Simulation summary

With PBE, we obtain for tetragonal CaCo₄Ga₈ intermetallic (I4/mmm) a largest atomic spin magnetic moment of 0.000 Bohr magnetons.
With PBEsol, we obtain for rhombohedral copper chromium sulfide (CuCrS₂) (R3m) (under biaxial strain of +1% in the (0001) plane) a largest atomic spin magnetic moment of 2.831 Bohr magnetons, a strain energy per atom of 1.408 meV atom⁻¹ and an average in-plane normal stress (+ tensile, − compressive) of 1.581 GPa. When unstrained CuCrS2 (R3m) is measured, the ordered moment is 2.37 μB (for Cr, by neutron diffraction).
Calculations on triclinic calcium nickel iron oxide (Ca₄NiFe₈O₁₇) (P1) with PBE+U yield a largest atomic spin magnetic moment of 4.280 Bohr magnetons.
With PBE+U, we obtain for Ba5Fe2Cr3O14 (Cm) a largest atomic spin magnetic moment of 4.150 Bohr magnetons.
Calculations on NiAl₂O₄ spinel (uniaxial strain ∥ [110]: -0.75%) with PBEsol yield a largest atomic spin magnetic moment of 1.561 Bohr magnetons, a strain energy per atom of 0.272 meV atom⁻¹ and a uniaxial stress σ (positive in tension) of -1.139 GPa.
Calculations on Mn3O4 (Fdd2) (-2.4% uniaxial strain along [001]) with PBE+U yield a largest atomic spin magnetic moment of 4.522 Bohr magnetons. As measured, unstrained Mn3O4 (hausmannite, I41/amd) has an ordered moment of 4.34 μB (for Mn, 4.7 K, tetrahedral A site).
Calculations on Rb2MnSe2 (Ibam) (+2.4% biaxial strain in the (100) plane, other dimensions held) with PBE yield a largest atomic spin magnetic moment of 4.201 Bohr magnetons, a strain energy per atom of 5.334 meV atom⁻¹ and an average in-plane normal stress (+ tensile, − compressive) of 0.924 GPa.
With PBE+U, we obtain for Rb5GdMo4O16 (P2/m) a largest atomic spin magnetic moment of 6.840 Bohr magnetons.